First-principles data

Formula; Space group; System; Theory; Remark; Result; observed
GaTaO₄ (gallium tantalate); C2/m; -; SCAN; -; theoretical lowest direct bandgap 4.853 eV; -
C₆H₆N₂O₂S; P-1; -; M05-2X; -; theoretical lowest direct bandgap 6.499 eV; -
Ag₅K₇O₁₆Sb₄; P2; -; DD-RSH-CAM; -; theoretical lowest direct bandgap 4.136 eV; -
Ga₂S₃ (gallium sesquisulfide); Cm; -; r²SCAN; -; theoretical lowest direct bandgap 1.935 eV; Ga2S3 (Cc): band gap 2.8 eV
C₄H₈N₁₂O₆; P2₁/c; -; HSEsol+SOC; -; "theoretical lowest direct bandgap 3.087 eV; hole effective mass mh* harmonically averaged over directions 2.474 m_0"; -
AgScTe₂; P3m1; -; DD-RSH-CAM+SOC; -; theoretical lowest direct bandgap 1.673 eV; -
C₆H₄ClNO; P2₁; -; HSE06+D3(BJ); doubtful: the cell isn't fully relaxed; "theoretical lowest direct bandgap 2.556 eV; hole effective mass mh* harmonically averaged over directions 6.159 m_0"; -
AgLiS₄Sc₂; Ima2; -; r2SCANh; -; theoretical lowest direct bandgap 1.778 eV; -
monoclinic Cu₂S₃Si; Cc; -; DD-RSH-CAM; -; theoretical lowest direct bandgap 3.027 eV; band gap 2.56 eV (powder)
Cl₃CuNa₂; I4/mmm; -; r²SCAN; -; theoretical lowest direct bandgap 2.320 eV; -
Au₂HgS₃SeSi; Cm; -; r2SCANh; -; "theoretical lowest direct bandgap 1.268 eV; median of the optical transition energies 5.510 eV"; -
HHfITe; R3m; +4.5% [1-100]/[0001] shear strain; r²SCAN; -; theoretical lowest direct bandgap 2.260 eV; -
O₆Pb₂SnTi; Pmm2; -; HSE06; -; theoretical lowest direct bandgap 3.392 eV; -
MgO₂Zn; P3m1; [11-20] axis strained uniaxially by +3%; GW (G0W0@PBE); -; theoretical lowest direct bandgap 3.428 eV; MgO2Zn (alloy, P63mc): band gap 4.5 eV (film)
CdK₂SiTe₄; Fmm2; +2.25% equibiaxial strain in (010), other strain components zero; HSE06; -; "theoretical lowest direct bandgap 1.524 eV; hole effective mass mh* harmonically averaged over directions 0.618 m_0; E_strain 4.652 meV per atom; average in-plane stress (tensile positive) 0.936 GPa"; -
ZrSn2PtS8; P3m1; -; GLLB-SC; -; theoretical lowest direct bandgap 2.075 eV; -